formula; symmetry; theory; remark; result; lab value
NiAs-type SnPt; P63/mmc, hexagonal; MS2; -; "a-axis lattice constant 4.153 Å; unit-cell parameter c 5.433 Å"; a = 4.111, c = 5.446 Å (niggliite)
magnesite (MgCO3); R-3c, rhombohedral; HSE06+D3; -; "a-axis lattice constant 4.609 Å; unit-cell parameter c 14.887 Å"; a = 4.633, c = 15.016 Å (magnesite)
hcp Hf; -; LAK; -; "a-axis lattice constant 3.250 Å; unit-cell parameter c 5.125 Å"; a = 3.2, c = 5.08 Å (hcp)
Pd(IO3)2; Pbca; PBE0; -; "a-axis lattice constant 6.208 Å; cell length b 6.367 Å; unit-cell parameter c 14.755 Å"; a = 5.839, b = 6.037, c = 15.071 Å (293 K, diffraction, on the paper's own axes)
alpha-GeSe; Pnma; r2SCAN meta-GGA; -; "a-axis lattice constant 11.186 Å; cell length b 3.788 Å; unit-cell parameter c 4.686 Å"; a = 10.818, b = 3.833, c = 4.388 Å (powder XRD, on the paper's own axes)
rock-salt GeTe; -; revPBE; -; a-axis lattice constant 6.056 Å; a = 6.012 Å (β, cubic)
CuSe3Br; Pmna, orthorhombic; B3LYP; -; "a-axis lattice constant 14.656 Å; cell length b 5.327 Å; unit-cell parameter c 7.670 Å"; a = 14.363, b = 4.488, c = 7.696 Å (diffraction, on the paper's own axes)
TmPt2; Fd-3m; rVV10; -; a-axis lattice constant 7.719 Å; a = 7.556 Å (diffraction)
hexagonal CrSi2; -; HSEsol; -; "a-axis lattice constant 4.324 Å; unit-cell parameter c 6.249 Å"; a = 4.424 Å (hexagonal CrSi2 type)
cotunnite-type BaBr2; -; revPBE; -; "a-axis lattice constant 8.493 Å; cell length b 5.226 Å; unit-cell parameter c 10.324 Å"; a = 8.276, b = 4.956, c = 9.919 Å (quoted from Brackett et al., on the paper's own axes)
clinopyroxene FeCaSi2O6; -; BLYP; -; "a-axis lattice constant 10.118 Å; cell length b 9.088 Å; unit-cell parameter c 5.318 Å; lattice angle β 104.60 °"; a = 9.845, b = 9.029, c = 5.245 Å (single crystal, 298 K, single-crystal X-ray diffraction, on the paper's own axes)
AgNbO3; Pbcm; optB88-vdW; -; "a-axis lattice constant 5.590 Å; cell length b 5.662 Å; unit-cell parameter c 15.669 Å"; a = 5.547, b = 5.604, c = 15.642 Å (polycrystal, 295 K, on the paper's own axes)
IrSi3; P63mc, hexagonal; optB88-vdW; -; "a-axis lattice constant 4.799 Å; unit-cell parameter c 6.470 Å"; a = 4.351, c = 6.622 Å (diffraction)
cubic Laves phase Zn2Hf; -; r²SCAN+rVV10; -; a-axis lattice constant 7.257 Å; a = 7.32 Å (experimental value quoted from Drašner and Blažina)
FeBaF4; Cmc21, orthorhombic; revPBE; -; "a-axis lattice constant 4.358 Å; cell length b 15.448 Å; unit-cell parameter c 5.937 Å"; a = 4.24, b = 14.873, c = 5.834 Å (diffraction, on the paper's own axes)
K2Te; Fm-3m, cubic; vdW-DF-cx; -; a-axis lattice constant 8.141 Å; a = 8.152 Å (antifluorite)
cubic CdS; F-43m, cubic; rev-vdW-DF2; -; a-axis lattice constant 5.879 Å; a = 5.82 Å (cubic, X-ray diffraction)
AlPd2; Pnma, orthorhombic; revPBE+D3; -; "a-axis lattice constant 5.343 Å; cell length b 4.040 Å; unit-cell parameter c 7.708 Å"; -
AuTeI; P21/c, monoclinic; B3LYP; it relaxed far from the starting structure; "a-axis lattice constant 12.371 Å; cell length b 8.062 Å; unit-cell parameter c 7.472 Å; lattice angle β 91.68 °"; a = 7.313, b = 7.624, c = 7.255 Å (crystal structure determination, on the paper's own axes)
skutterudite RhAs3; -; r²SCAN0; -; a-axis lattice constant 8.419 Å; a = 8.445 Å (skutterudite)
D024 ZrPd3; P63/mmc; r²SCAN-L; -; "a-axis lattice constant 5.680 Å; unit-cell parameter c 9.332 Å"; a = 5.612, c = 9.235 Å
gurimite (V2Ba3O8); -; revPBE+D3; -; "a-axis lattice constant 5.808 Å; unit-cell parameter c 21.334 Å"; a = 5.762, c = 21.287 Å (diffraction)
CrAs; Pnma, orthorhombic; AM05; -; "a-axis lattice constant 5.612 Å; cell length b 3.201 Å; unit-cell parameter c 6.097 Å"; a = 5.652, b = 3.469, c = 6.208 Å (powder X-ray diffraction, on the paper's own axes)
CdCeCsSe3; Cmcm, orthorhombic; DFT (PBEsol); -; "a-axis lattice constant 4.357 Å; cell length b 15.765 Å; unit-cell parameter c 11.251 Å"; a = 4.388, b = 15.758, c = 11.424 Å (153 K, diffraction, on the paper's own axes)
TiAu2; I4/mmm; SCAN; -; "a-axis lattice constant 3.417 Å; unit-cell parameter c 8.437 Å"; a = 3.419 Å
argyrodite Ag8GeS6; -; revPBE+D3; -; "a-axis lattice constant 14.915 Å; cell length b 7.255 Å; unit-cell parameter c 10.491 Å"; a = 15.147, b = 7.469, c = 10.584 Å (powder X-ray diffraction, on the paper's own axes)
Al5Er3O12; Ia-3d, cubic; BLYP; -; a-axis lattice constant 12.140 Å; a = 11.98 Å (garnet)
LiCa3OsO6; R-3c; SCAN; -; "a-axis lattice constant 9.230 Å; unit-cell parameter c 10.717 Å"; a = 9.274, c = 10.78 Å (290 K, diffraction)
Al; -; PBE+D3; -; a-axis lattice constant 3.981 Å; a = 4.05 Å (fcc, 298 K, X-ray diffraction)
Ce3Pd3Bi4; I-43d; DFT-LDA; -; a-axis lattice constant 9.813 Å; a = 10.058 Å (cubic Y3Sb4Au3 type, XRD)
B2 AlNi; Pm-3m, cubic; AM05; -; a-axis lattice constant 2.862 Å; a = 2.88 Å
SnTiRh2; I4/mmm, tetragonal; LAK; -; "a-axis lattice constant 4.184 Å; unit-cell parameter c 7.413 Å"; -